First-principles data

Na2Sb2STe2Se in P1, #1
functional: optB86b-vdW
calculated bandgap: 0.48 eV

KTlBr2 in P4/mmm, #123
functional: LDA
calculated bandgap: 1.88 eV

Y2TiIn2 in Immm
functional: AM05
calculated bandgap: 0.00 eV

Sr2AuSb in Fm-3m, #225
functional: HSE06
calculated bandgap: 0.87 eV

AgF in I4/mmm, #139
functional: v2-sregTM
calculated bandgap: 0.00 eV
experiment: AgF (Fm-3m): band gap = 2.8 eV

Cs5H3F2 in C2/m, #12
functional: PBEsol
calculated bandgap: 2.73 eV

MgSnTe in F-43m, #216
functional: r²SCAN
calculated bandgap: 0.00 eV

RbLiZnO2 in I-4m2, #119
functional: SCAN0
calculated bandgap: 4.96 eV

W8NbMo in P-1, #2, -4.5% biaxial strain in (001), no Poisson relaxation
functional: HSE06
calculated bandgap: 0.00 eV

Ca2NCl in P63/mmc, #194
functional: DD-RSH-CAM
calculated bandgap: 4.46 eV

CdHgS2 in I-42d, +1% biaxial strain in the (100) plane
functional: r²SCAN+D4
calculated bandgap: 0.58 eV

TiSi2C3 in P3m1, #156
functional: HSE06
calculated bandgap: 1.94 eV

Cu2CdSiS4 in I-42m, #121
functional: SCAN
calculated bandgap: 1.33 eV
experiment: Cu2CdSiS4 (wurtz-stannite, Pmn21): band gap = 2.45 eV (300 K, indirect)

SnGeSeTe in Pmc21, #26
functional: r²SCAN+rVV10
calculated bandgap: 0.66 eV

MgIn2S4 in P-42m, #111
functional: HSE06
calculated bandgap: 2.81 eV

NaMoTl2F6 in Fm-3m, +2% biaxial strain in the (111) plane, other dimensions held
functional: evGW@r²SCAN
calculated bandgap: 4.47 eV

MnSnNi10 in C2/m
functional: HSEsol
calculated bandgap: 0.00 eV

CdBe4S2Se3 in Imm2, #44
functional: HSE06
calculated bandgap: 3.13 eV

V3ZnC2 in P63/mmc, #194
functional: HSE06
calculated bandgap: 0.00 eV

BaAl2As2 in R-3m, #166
functional: HSE06
remark: doubtful
calculated bandgap: 0.21 eV

ordered Ga0.5Al0.5N in P3m1, #156, +1.2% (10-10) biaxial strain
functional: HSE06
calculated bandgap: 3.98 eV

Be2Ge2P3Sb in C2, #5
functional: DD-r²SCANH
calculated bandgap: 1.03 eV

AlN in P42/mnm
functional: HSE06
calculated bandgap: 5.24 eV
experiment: AlN (wurtzite, P63mc): band gap = 6.2 eV (298 K)

scheelite-type PbWO4 in I41/a, #88, starting from the I41/a structure
functional: PBEsol
calculated bandgap: 3.16 eV
experiment: optical gap = 4.3 eV (exciton peak from polarized reflectivity)

PdNiCuSi in I-4m2, on the lattice of PdNiCuGa
functional: HSE12
calculated bandgap: 0.00 eV

LuZrTi2P2 in I4mm, #107, -1.5% (001) biaxial strain
functional: HSE06
calculated bandgap: 0.00 eV

Sr2MnSnO6 in I4/m, #87, +2.4% (001) biaxial strain
functional: DD-r²SCANH
calculated bandgap: 1.86 eV

AlInGaBSb4 in Pm
functional: TASK
calculated bandgap: 0.26 eV

Co2Sn2Ge in P-3m1, on the lattice of Co2Al2Ge
functional: rMS-RPBEl
calculated bandgap: 0.00 eV

LuHI in R-3m, #166
functional: vdW-DF-cx
calculated bandgap: 0.00 eV

NaTlZnS2 in C2/m, #12, cell parameters taken from NaTlCdS2
functional: LDA
calculated bandgap: 1.19 eV

AgPdO2 in Pmmm, #47, cell parameters taken from AgCuO2
functional: LDA
calculated bandgap: 0.00 eV